Computed values

Q: What does revTPSS give for Bi3(TeO6)(BO3) (P6_3)?
A: The volume is 14.0 Å³/atom.
As measured, it has a volume of 13.97 Å³/atom (293 K, diffraction).

Task: estimate the r²SCAN+D4 result for spinel Tm2CdS4.
Answer: volume 24.3 Å³/atom

Q: What does r²SCAN0 give for zincblende BSb?
A: The volume is 17.7 Å³/atom.

Task: estimate the revPBE result for BaH2 (Pnma).
Answer: volume 19.2 Å³/atom
As measured, BaH2 (Pnma) has a volume of 18.54 Å³/atom (diffraction).

Q: What does r²SCAN give for Ba3V4O13 (C2/c)?
A: The volume is 16.9 Å³/atom.
Experimentally, it has a volume of 16.68 Å³/atom (diffraction).

Task: estimate the HSEsol result for FeB-type YNi (Pnma).
Answer: volume 19.3 Å³/atom
As measured, it has a volume of 20.34 Å³/atom (diffraction).

Task: estimate the HSE06+D3 result for γ-TiAl (P4/mmm).
Answer: volume 15.4 Å³/atom

Q: What does LDA give for BaHgS2 (Pmc21)?
A: The volume is 26.1 Å³/atom.
Experiment gives it a volume of 27.86 Å³/atom (296 K, diffraction).